First-principles data

With GFN1-xTB (tight binding), we obtain for Be₂TeSe (space group Cm, #8) a volume of 19.2 A^3/atom.
Calculations on LaTaO₄ (space group Cmc2₁, #36) with MACE-MPA-0 (machine-learned potential) yield a volume of 14.1 A^3/atom. Experimentally, LaTaO4 (Cmc21) has a volume of 13.61 Å³/atom (diffraction).
With PET-OMAD-S (machine-learned potential), we obtain for HfPtSi (space group Pnma) a volume of 15.8 A^3/atom. Experimentally, HfPtSi (Pnma) has a volume of 15.91 Å³/atom (diffraction).
Calculations on Li4Zn4AsP3 (space group P-43m) with PET-OMat-S (machine-learned potential) yield a volume of 16.3 A^3/atom.
Calculations on wurtzite CdS (space group P6₃mc, #186) with PBE yield a volume of 26.1 A^3/atom. In experiments on CdS (P63mc), the volume is 25.12 Å³/atom (diffraction).
With PBEsol, we obtain for HfPdSi (space group Pnma, #62) a volume of 15.8 A^3/atom. As measured, it has a volume of 16.05 Å³/atom (diffraction).
With rVV10, we obtain for Ge₂SSe (space group Pmc2₁, #26) a volume of 23.7 A^3/atom.
With PBEsol, we obtain for Pt₃Se₄S₂ (space group R3, #146) a volume of 19.1 A^3/atom.
With MACE-MPA-0 (machine-learned potential), we obtain for Y₂AlGaO₆ (space group R-3, #148) a volume of 10.9 A^3/atom.
With PBEsol, we obtain for Ca₂MgP₂O₈ (space group R-3m, #166) a volume of 10.9 A^3/atom.
Calculations on LiVO₃ (space group C2/c, #15) with PBEsol yield a volume of 15.3 A^3/atom.
With PBE, we obtain for NaLiAg2Cl4 (space group Pmm2) a volume of 21.5 A^3/atom.
Calculations on CsRbO₂ (space group Imm2, #44) with SevenNet-0 (machine-learned potential) yield a volume of 25.9 A^3/atom.
Calculations on InSbTe3 (space group R3m) with optB88-vdW yield a volume of 33.6 A^3/atom.
Calculations on InAlSbAs (space group Pmm2, #25) with PBE+D3(BJ) yield a volume of 28.8 A^3/atom.
With r2SCAN, we obtain for Ti₃MoN₂ (space group Imm2, #44) a volume of 12.5 A^3/atom.
With PBEsol+U, we obtain for quartz-type GeO₂ a volume of 13.5 A^3/atom. As measured, GeO2 (P3121) has a volume of 13.53 Å³/atom (diffraction).
With EAM (force field), we obtain for TiW₄ (space group R-3m, #166) a volume of 16.3 A^3/atom.
With PET-MAD-S 1.6 (machine-learned potential), we obtain for hexagonal diamond Sn a volume of 35.5 A^3/atom. Experimentally, Sn (I41/amd) has a volume of 27.05 Å³/atom (diffraction).
With PBEsol, we obtain for Sn₆Ge₈Si₅C (space group Pm, #6) a volume of 24.1 A^3/atom.
With LDA, we obtain for In₃Sb₂As (space group P3m1, #156) a volume of 31.7 A^3/atom.
With PBEsol, we obtain for LuAl3 (space group P63/mmc) a volume of 18.1 A^3/atom.
Calculations on delta-WN (space group P-6m2) with PET-OMAD-S (machine-learned potential) yield a volume of 10.1 A^3/atom. Experiment gives it a volume of 10.23 Å³/atom (diffraction).
Calculations on Cd (space group Fm-3m, #225) with PBEsol yield a volume of 21.0 A^3/atom. Measurements on Cd (P63/mmc) find a volume of 21.59 Å³/atom (diffraction).